DFT results

α-PbO in P4/nmm, -2% uniaxial strain along [100] | LDA | calculated direct gap E_g,dir 2.186 eV; vs experimental value: unstrained PbO (P4/nmm): smallest direct gap 2.84 eV (300 K, optical absorption)